Crystal, Symmetry, Case, Method, Volume [Å³/atom], expt.
t-ZrO2, -, -, hybrid DFT (HSE06), 11.2, volume = 11.16 Å³/atom (diffraction)
Sc3AsSeS, Imm2, -0.5% biaxial strain in the (001) plane, DFT (r2SCAN), 19.4, -
Ti6Sn2As, P-62m, -, HSEsol, 17.2, -
SnS2, R-3m, -1.2% uniaxial strain along [1-100], r2SCAN+D3(BJ), 23.0, -
Ba3ZrHf2O9, P4/mmm, at 3 GPa, DFT (r2SCAN), 14.3, -
Ge4SSeTe2, C2/m, -, DFT (r2SCAN), 23.6, -
ScAs, P6_3/mmc, -, DFT-PBEsol, 20.5, ScAs (Fm-3m): volume = 20.39 Å³/atom (diffraction)
Ni4Cu3Zn, I4/mmm, -0.8% biaxial strain in the (100) plane, DFT-PBEsol, 10.9, -
In2SnS, I-42d, -, GAM, 34.6, -
CaAlCuS3, Cmcm, -, MACE-MPA-0 (machine-learned potential), 17.9, -
CrIn, Fd-3m, -, WC, 17.6, -
thiourea (CH4N2S) phase VI, -, at 1 GPa, r2SCAN+D3(BJ)-ATM, 9.8, -
ZrNbCAs, P-3m1, -, DFT-PBEsol, 14.9, -
MnPd11, Immm, spins alternating (001) planes, DFT-PBEsol, 14.5, -
CuInSbO4, Imma, -, DFT-PBEsol, 13.4, -
Pb5S2Se2Te, C2/m, -, PET-OMAD-S (machine-learned potential), 28.4, -